Simulation summary

## SnGe [P63mc], +2.4% biaxial strain in the (11-20) plane
LDA results
remark: without LO-TO splitting
ω_max(Γ): 234 cm-1

## TaSbO5 [Amm2]
SevenNet-l3i5 (machine-learned potential) results
remark: without LO-TO splitting
ω_max(Γ): 857 cm-1

## cobalt silicide CoSi [Pm-3m], cell parameters taken from OsSi
PBEsol results
remark: without LO-TO splitting
ω_max(Γ): 133 cm-1
experimental value: unstrained CoSi (P213): highest zone-centre phonon = 420 cm⁻¹ (single crystal, infrared reflectivity)

## ordered Ge0.125Si0.875 [P-4m2], (001) biaxial strain, ε = -1%
GFN1-xTB (tight binding) results
remark: without LO-TO splitting
ω_max(Γ): 447 cm-1

## barium titanium rhenium oxide Ba2TiReO6 [Fm-3m]
MACE-MPA-0 (machine-learned potential) results
remark: without LO-TO splitting
ω_max(Γ): 648 cm-1

## In2NAs [R3m], (0001) biaxial strain, ε = -1%
PET-OMat-S (machine-learned potential) results
remark: without LO-TO splitting
ω_max(Γ): 450 cm-1

## gallium arsenide GaAs, (001) biaxial strain, ε = +1%
GFN1-xTB (tight binding) results
remark: without LO-TO splitting
ω_max(Γ): 210 cm-1
experimental value: unstrained GaAs (F-43m): highest zone-centre phonon = 267.5 cm⁻¹ (zone-centre TO phonon)

## lithium niobium oxide LiNbO2 [P63/mmc]
PBEsol results
remark: without LO-TO splitting
ω_max(Γ): 704 cm-1

## HfGeO4 [P-4m2]
rev-vdW-DF2 results
remark: without LO-TO splitting
ω_max(Γ): 725 cm-1

## W-Mo compound WMo2 [P-3m1], (0001) biaxial strain, ε = +1.2%
PET-OMat-S (machine-learned potential) results
remark: without LO-TO splitting
ω_max(Γ): 223 cm-1

## Ni-Ag-Pt compound NiAgPt2 [R-3m]
EAM (force field) results
remark: without LO-TO splitting
ω_max(Γ): 253 cm-1

## Ge2ZrSnO6 [P4/mmm]
SevenNet-l3i5 (machine-learned potential) results
remark: without LO-TO splitting
ω_max(Γ): 864 cm-1

## Ga2InAsSb2 [Imm2]
PET-OMat-S (machine-learned potential) results
remark: without LO-TO splitting
ω_max(Γ): 232 cm-1

## Mo-Ru-Al compound MoRu2Al [Fm-3m], cell parameters taken from TaRu2Al
MACE-MPA-0 (machine-learned potential) results
remark: without LO-TO splitting
ω_max(Γ): 273 cm-1

## cubic BaF2 [Fm-3m], -1% biaxial strain in the (110) plane
PW91 results
remark: without LO-TO splitting
ω_max(Γ): 245 cm-1
experimental value: unstrained BaF2 (fluorite, Fm-3m): highest zone-centre phonon = 240.9 cm⁻¹ (single crystal, 300 K, Raman spectroscopy)

## Ti2AlC MAX phase, under 12 GPa pressure
LDA results
remark: without LO-TO splitting
ω_max(Γ): 721 cm-1

## TiSSe [P3m1], cell parameters taken from ZrSSe
PBE+D3(BJ) results
remark: without LO-TO splitting
ω_max(Γ): 291 cm-1

## ordered KInI0.5Cl0.5Br [P4mm]
PBEsol results
remark: without LO-TO splitting
ω_max(Γ): 128 cm-1

## cubic perovskite BaMoO3
WC results
remark: without LO-TO splitting
ω_max(Γ): 567 cm-1

## ordered Ge0.25Si0.75 [P-4m2], (100) biaxial strain, ε = +1%
Tersoff (force field) results
remark: without LO-TO splitting
ω_max(Γ): 512 cm-1
experimental value: Ge0.25Si0.75 (diamond-type random alloy, Fd-3m): highest zone-centre phonon = 502 cm⁻¹ (film, 300 K, Raman scattering)

## gallium antimonide GaSb [P4/mmm], under 6 GPa pressure
PBEsol results
remark: without LO-TO splitting
ω_max(Γ): 137 cm-1
experimental value: GaSb (F-43m): highest zone-centre phonon = 226 cm⁻¹ (by Raman scattering, on a bulk sample)

## matlockite PbFCl
r²SCAN results
remark: without LO-TO splitting
ω_max(Γ): 295 cm-1

## magnesium tin nitride MgSnN2 [R3m]
MACE-MPA-0 (machine-learned potential) results
remark: without LO-TO splitting
ω_max(Γ): 633 cm-1

## hcp Co [P63/mmc]
PBEsol results
remark: without LO-TO splitting
ω_max(Γ): 270 cm-1

## Ag2GaAlO4 [P-3m1]
MACE-MPA-0 (machine-learned potential) results
remark: without LO-TO splitting
ω_max(Γ): 656 cm-1

## ordered Si0.5Ge0.5 [Pmma], -1.6% axial strain in the [001] direction
Tersoff (force field) results
remark: without LO-TO splitting
ω_max(Γ): 516 cm-1
experimental value: Si0.5Ge0.5 (diamond-type random alloy, Fd-3m): highest zone-centre phonon = 490 cm⁻¹ (film, 300 K, Raman scattering)

## gallium sulfide GaS, two-dimensional structure
PET-MAD-S 1.6 (machine-learned potential) results
remark: without LO-TO splitting
ω_max(Γ): 367 cm-1

## ordered Ga0.5Al0.5Sb [P-4m2]
PBE+D3 results
remark: without LO-TO splitting
ω_max(Γ): 321 cm-1

## C15 ZrFe2
SevenNet-0 (machine-learned potential) results
remark: without LO-TO splitting
ω_max(Γ): 295 cm-1

## indium gallium aluminum antimonide In3GaAl2Sb6 [P-4m2], (001) biaxial strain, ε = -2%
PBEsol results
remark: without LO-TO splitting
ω_max(Γ): 326 cm-1

## NaHNb2O6 [R3]
SevenNet-l3i5 (machine-learned potential) results
remark: without LO-TO splitting
ω_max(Γ): 1316 cm-1

## iron cobalt nickel boride FeCo2NiB4 [Pm]
PET-OMat-S (machine-learned potential) results
remark: without LO-TO splitting
ω_max(Γ): 724 cm-1